Simulation summary

DFT-PBEsol gives monoclinic AgAu₅ (#12) a density of states N(E) averaged over approximately EF ± 0.2 eV of 0.274 states/eV per atom.

DFT-PBE predicts that the (100) surface of TiNiAl2 (I4/mmm) (6.5 Å film) has a density of states N(E) averaged over approximately EF ± 0.2 eV of 0.953 states/eV per atom, a spin polarization near EF of 25.09 % and a largest atomic spin magnetic moment of 0.619 μB.

PET-OMat-S+D3(BJ) (machine-learned potential) predicts that an isolated sheet of rhombohedral GaInSe₂ (#160) (1L nanosheet) has a cleaving energy of 0.31 J/m².

DFT-r2SCAN predicts that Na3BiSe4 (I-43m) has an a-axis length of 7.522 Å.

PET-OMat-S (machine-learned potential) predicts that tetragonal BiHfSrSb₅ (#123) has an elastic stiffness coefficient c11 of 66.14 GPa, an elastic stiffness coefficient c12 of 53.99 GPa, an elastic stiffness coefficient c13 of 44.22 GPa, an elastic stiffness coefficient c33 of 72.65 GPa, an elastic stiffness coefficient c44 of 9.44 GPa and a highest zone-center phonon frequency of the computed cell of 111.5 cm^-1.

DFT-r2SCAN predicts that the (010) face of orthorhombic PdPtGeSi (#26) (slab thickness = 6.1 Å) has a mean NN distance of 2.422 Å, a film thickness (nucleus to nucleus) of 4.827 Å and a minimum distance between any two atoms of 2.362 Å.

r2SCAN+rVV10+SOC predicts that In substituting for Sn (site 2 of 2) in SnGeSi3 (R3m) (1 in 6) has a density of states N(E) averaged over approximately EF ± 0.4 eV of 0.078 states/eV per atom.

WC gives the (010) face of orthorhombic BiZn (#61) (slab thickness = 4.1 Å) an IP of 4.22 eV.

DFT-PBEsol gives the (010) face of monoclinic Al₃InAs₄ (#8) (slab thickness = 8.2 Å) an IP of 5.31 eV.

DFT-PBE predicts that the neutral V_Hf defect in rutile hafnia (supercell of 24 atoms) has a total magnetic moment per cell of 3.998 μB and a largest atomic spin magnetic moment of 0.577 μB.

DFT-PBEsol gives the (010) face of orthorhombic Ni₃Pd₂PtSi₃ (#38) (slab thickness = 21.3 Å) a density of states N(E) averaged over approximately EF ± 0.2 eV of 0.285 states/eV per atom.

DFT-PBEsol predicts that the Cd_Al defect (site 1 of 7) in trigonal Al₇InN₈ (#156) (3.57% Cd doping) has an a-axis length of 3.168 Å, a cell length c of 20.59 Å, an average distance from the impurity site to the 4 nearest atoms of 2.156 Å and a ΔV/V (per-atom volumes) of 1.279 %.

DFT-HSE06 gives the neutral Mn_Ni defect in orthorhombic NiMnF₄ (#65) (supercell of 24 atoms) a theoretical highest occupied to lowest unoccupied eigenvalue gap of 4.281 eV, a total magnetic moment per cell of 9 μB and a largest atomic spin magnetic moment of 4.193 μB.

PET-OMat-S (machine-learned potential) gives MnP-type ZrTe (Pnma) a volume per atom of 24.7 Å^3/atom. Experiment gives it a volume of 24.20 Å³/atom (293 K, diffraction).

DFT-PBEsol gives the (100) face of orthorhombic NbTa (#65) (slab thickness = 9.8 Å) a work function of 3.72 eV.

AM05 predicts that the (11-20) surface of ilmenite-type LiTaO3 (R-3) (7.9 Å film) has a surface energy σ of 1.08 J/m².

PBE+D3 gives the (110) face of rock-salt magnesia (slab thickness = 10.5 Å) a theoretical minimum direct band gap of 2.062 eV. As measured, bulk MgO (magnesia, Fm-3m) has a band gap of 7.8 eV.

DFT-PBE gives a neutral Te vacancy in a sheet of WSeTe (36-atom cell) a theoretical largest energy gap near the Fermi level of 1.063 eV and a theoretical highest occupied to lowest unoccupied eigenvalue gap of 1.063 eV.

MACE-MPA-0 (machine-learned potential) gives trigonal In₂PSb (#156) an isotropic shear modulus μ (Hill approximation) of 19.59 GPa, a Hill-averaged Young's modulus of 51.97 GPa, an elastic stiffness coefficient c11 of 74.99 GPa, an elastic stiffness coefficient c12 of 41.28 GPa, an elastic stiffness coefficient c13 of 30.24 GPa and an elastic stiffness coefficient c33 of 95.79 GPa.

DFT-PBE predicts that the (112̄0) face of rhombohedral Ga₃InSb₄ (#160) (slab thickness = 11.2 Å) has a mean NN distance of 2.701 Å, a film thickness (nucleus to nucleus) of 9.963 Å and a minimum distance between any two atoms of 2.657 Å.

PET-OMat-S (machine-learned potential) predicts that xenotime-type lutetium orthophosphate has a volume per atom of 11.6 Å^3/atom. As measured, it has a volume of 11.44 Å³/atom (298 K, diffraction).

DFT-PBE predicts that the neutral Zrᵢ defect in tetragonal ZrHf₃O₈ (#121) (relative to the pure elements, supercell of 24 atoms) (remark: doubtful: it includes the strain energy of another functional's geometry) has a defect formation enthalpy ΔHf of 4.23 eV.

DFT-PBE gives Y2O3 (R-3c) a theoretical bandgap energy of 4.51 eV. As measured, Y2O3 (Ia-3) has a band gap of 5.6 eV (approximate value).

DFT (LDA) predicts that an isolated sheet of rhombohedral TaAsBr (#160) (2L) (remark: doubtful) has a work function of 3.91 eV.

DFT-PBEsol predicts that Mg3SbAsP4 (P-43m) has a volume per atom of 23.8 Å^3/atom.

MACE-MPA-0 (machine-learned potential) gives a neutral O interstitial in Mg2Cd2S3Se (Cmmm) (under -1% of biaxial strain in the (010) plane ({001} on the underlying tetragonal axes), 32-atom cell, from the pure elements) a defect formation enthalpy ΔHf of -0.96 eV.

DFT-PBEsol predicts that the (100) face of orthorhombic GaLiSSe (#31) (slab thickness = 9.7 Å) has an E_vac − E_CBM of 3.83 eV.

DFT-PBEsol predicts that orthorhombic Al₄GaAs₅ (#44) has a mh* (harmonic average over directions) of 0.202 mₑ, an isotropic shear modulus μ (Hill approximation) of 40.11 GPa and a Hill-averaged Young's modulus of 101.4 GPa.

PBE+D3(BJ) gives the neutral V_In defect (next to 1 Ga and 3 S) in rhombohedral GaIn₃Se₂S₂ (#160) (supercell of 32 atoms) (remark: doubtful) a total magnetic moment per cell of 0.419 μB and a largest atomic spin magnetic moment of 0.039 μB.

PBE+D3(BJ) predicts that monoclinic GaIn₃Se₃S (#6) has a lowest Γ-point phonon frequency excluding acoustic modes (imaginary reported as negative) of 43.56 cm^-1.

DFT-PBEsol predicts that a neutral N vacancy (next to 2 Ge and 1 Si) in Ge3Si3N8 (R3) (28-atom cell, from the pure elements) (remark: doubtful: it includes the strain energy of another functional's geometry) has a defect formation enthalpy ΔHf of 3.26 eV.

DFT-PBE gives the (112̄0) face of rhombohedral NbTaC₂ (#166) (slab thickness = 9.4 Å) a density of states N(E) averaged over approximately EF ± 0.2 eV of 0.398 states/eV per atom.